Calculations on HfIr₂ in Cmmm, #65 with r2SCAN yield a magnetic moment of 0.00 μB/atom.
With Boltzmann equation in r²SCAN+rVV10, we obtain for cadmium silicon phosphide chalcopyrite a share of the lattice thermal conductivity that is tunnelling between modes at 300 K by the Boltzmann equation in r2SCAN of 0.74 %, a ratio of the best direction's lattice thermal conductivity to the worst's at 300 K by the Boltzmann equation in r2SCAN of 1.09, a lattice thermal conductivity in its worst direction at 300 K by the Boltzmann equation in r2SCAN of 12.09 W/(m K), a mean width of the phonons, as a share of their frequency, at 300 K by the Boltzmann equation in r2SCAN of 0.82 % and a mean lattice thermal conductivity at 300 K by the Boltzmann equation in r2SCAN of 12.83 W/(m K). Measurements on it find a thermal conductivity of 13.6 W/(m K) (295 K).
Calculations on the (001) surface plane of Fe₈Co₂Si in C2/m, #12 with r2SCAN yield a surface energy of 2.52 J/m2.
Calculations on the (332) surface of Hf2Si in I4/mcm with r2SCAN yield a work function of 4.08 eV.